Computed values

compound	space group	system	theory	calculated smallest direct gap [eV]	expt.
Ta₃VO₁₀	Pm	under biaxial strain of -1.5% in the (100) plane	DFT (r2SCAN)	2.122	-
ordered Sn₀.₀₆₂₅Si₀.₄₃₇₅Ge₀.₅	Cm	under biaxial strain of +2.4% in the (100) plane, other dimensions fixed	GFN1-xTB (tight binding)	0.562	-
aluminum monoxycarbide	P6̄m2	-	hybrid DFT (HSE06)	3.168	-
ScGe₂SbS₅	-	two-dimensional crystal, in-plane strain: +0.5%, biaxial	hybrid DFT (HSE06)	1.183	-
ZrSiN₂O	Cc	-	HSEsol	4.579	-
MgSnO₂	Imma	ε = -3.6% along [010], all other strain components zero	HSE06@PBE	2.250	-
ideal β-cristobalite germanium dioxide	Fd3̄m	-	HSE06@PBE	4.750	GeO2 (rutile, P42/mnm): band gap = 4.68 eV (10 K, optical absorption)
Sn₂ScTaO₆	Fm3̄m	under an applied pressure of 10 GPa	LAK	2.440	-